First-principles data

With r2SCAN meta-GGA, we obtain for tetragonal PtIrRh in I4mm a volume of 14 Å³ per atom. With r2SCAN meta-GGA, we obtain for tetragonal AgCsCl2 in P4/nmm a volume of 32 Å³ per atom. Experimentally, AgCsCl2 (Cmcm) has a volume of 29.84 Å³/atom (diffraction). With r2SCAN meta-GGA, we obtain for orthorhombic Sn2InK in Cmcm a volume of 34 Å³ per atom. With r²SCAN+U, we obtain for Mn2MoO4 in P4122 a volume of 12 Å³ per atom. With r2SCAN meta-GGA, we obtain for orthorhombic Na2GeO3 in Cmc2_1 a volume of 14 Å³ per atom. Experiment gives it a volume of 13.83 Å³/atom (diffraction). With r²SCAN+U+rVV10, we obtain for hexagonal Mg2CsCl5 in P-62m a volume of 27 Å³ per atom. With r2SCAN meta-GGA, we obtain for hexagonal Sn2Ni2VNb in P6_3/mmc a volume of 16 Å³ per atom. Calculations on V5NiGa2 in P-4m2 with r2SCAN meta-GGA yield a volume of 13 Å³ per atom.